Calculated properties

* thortveitite-type Cd₂O₇V₂: GGA-PBEsol volume 14 Å3/atom; vs measured: Cd2O7V2 (P-1): volume 12.79 Å³/atom (296 K, diffraction)
* B₃N₂P (space group Imm2), +3% shear strain between [001] and [100]: HSE06@PBE calculated E_gap 1.7 eV
* Ni3Cu (space group Cmmm): EAM (force field) energy per atom referenced to the R-3m structure 57.33 meV atom⁻¹
* Zr2P2S (space group P63/mmc): PET-MAD-S 1.6 (machine-learned potential) (remark: doubtful: it relaxed to a cell whose proportions differ from the given one's by over 8%) volume 21 Å3/atom
* O₆Si₂Zr (space group C222): HSE06@PBE calculated E_gap 6.8 eV
* TiBiFe2O6 (space group R3), +2% biaxial strain in the (0001) plane: GGA-PBEsol a-axis lattice constant 5.375 angstrom, lattice constant c 13.71 angstrom, calculated density 6.747 g/cc, nearest-neighbor distance averaged over all atoms 2.000 angstrom, min. Ti–1NN distance 1.952 angstrom, maximum distance from Ti to its first-shell neighbors 2.053 angstrom
* CaClF (space group P4/nmm), +0.75% biaxial strain in the (001) plane: r2SCAN+D3(BJ) elastic strain energy 0.401 meV atom⁻¹, direction-averaged in-plane stress σip (positive for tension) 0.641 GPa
* ordered In₀.₂Ga₀.₂Al₀.₆P (space group Imm2), -2.4% biaxial strain in the (010) plane: GFN1-xTB (tight binding) volume 22 Å3/atom
* Si2GeSn (space group P-4m2), -0.75% biaxial strain in the (001) plane: GGA-PBE elastic strain energy 1.104 meV atom⁻¹, direction-averaged in-plane stress σip (positive for tension) -0.895 GPa
* ordered Hg₀.₄Zn₀.₆S₀.₈Se₀.₂ (space group R3m), on the lattice of Cd2Zn3S4Se: LAK calculated Eg (direct) 1.093 eV
* CrN₂Ti (space group P4/mmm): GGA-PBEsol near-Fermi-level density of states (DOS, window half-width ≈ 0.2 eV) 0.403 states/eV per atom, ⟨vF⟩ 4.908 10⁵ m/s, spin polarisation of the electronic states near the Fermi level 5.66 %, max. atomic spin moment ms 2.036 μ_B
* AlCu₄O₆V (space group F222): DFT-LDA net magnetic moment μ 0.0 μB per atom
* AuBiF₄ (space group Cmmm): PET-MAD-S 1.6+D3(BJ) (machine-learned potential) (remark: without LO-TO splitting) ω_max(Γ) 430 1/cm
* Ni3Ge2Si3As6 (space group I-43m): GGA-PBE a-axis lattice constant 10.05 angstrom
* SSeW, free-standing 2D crystal: DFT-LDA (remark: doubtful) ionization potential 6.0 eV
* ordered BaTi₀.₅Zr₀.₅O₃ (space group Fm-3m): revPBE E_form -3.2 eV/atom
* AgGaO₄Sr₂ (space group P4/mmm), on the lattice of Sr2AgInO4: GGA-PBE calculated Eg (direct) 0.831 eV
* Sc2InAlN4 (space group P2/m): GGA-PBE (remark: without LO-TO splitting) ω_max(Γ) 661 1/cm
* Bi5SbTe9, sheet, -0.5% biaxial strain in its plane: PBEsol+D3(BJ) calculated Eg (direct) 1.213 eV
* O₈PbRu₃ (space group Cmmm), -1.5% biaxial strain in the (001) plane: GFN1-xTB (tight binding) elastic strain energy 1.364 meV atom⁻¹, direction-averaged in-plane stress σip (positive for tension) -2.147 GPa
* MoReS2Se2 (space group P3m1): WC near-Fermi-level density of states (DOS, window half-width ≈ 0.4 eV) 0.457 states/eV per atom, spin polarisation of the electronic states near the Fermi level 6.35 %, max. atomic spin moment ms 0.266 μ_B
* Ge3N4 (space group I-43d): r²SCAN bulk modulus K 206 GPa; vs measured: Ge3N4 (γ, Fd-3m): bulk modulus 296 GPa
* ordered Cd₀.₅Zn₀.₅S₀.₅Se₀.₅ (space group P3m1): GGA-PBEsol C13 41.99 GPa, C33 117.7 GPa, C44 18.08 GPa, Poisson's ratio (Voigt–Reuss–Hill average) 0.344, polycrystalline P-wave velocity 4.159 km s⁻¹, S-wave velocity of the polycrystalline material 2.029 km s⁻¹
* PbSeSnTe (space group R3m): GGA-PBE a-axis lattice constant 4.463 angstrom, lattice constant c 21.95 angstrom, calculated density 7.006 g/cc, nearest-neighbor distance averaged over all atoms 3.099 angstrom